| Crystal | Space group | Method | Result | experiment |
|---|---|---|---|---|
| dolomite CaMgC2O6 | R-3 | PBEsol | atomic volume 10.6 A^3/atom | volume 10.72 Å³/atom (diffraction) |
| C3 Hf1 V1 W1 | P3m1 | PET-OMAD-S (machine-learned potential) | E_f -0.47 eV per atom | - |
| fcc Ca | Fm-3m | PBEsol | lattice parameter along the a axis 5.455 Å; density 1.640 g/cm3; avg. NN distance rNN 3.857 Å; mean Ca–neighbor distance (12 nearest neighbors) 3.857 Å | a = 5.56 Å (fcc, X-ray diffraction), density 1550 kg/m³ (α fcc, 298 K) |
| ordered Ga₀.₅Al₀.₅As | R3̄m | LAK | electronic density of states near the Fermi level (within about 0.2 eV) 0.464 states/eV per atom; mean carrier speed at the Fermi energy 7.239 10⁵ m/s | - |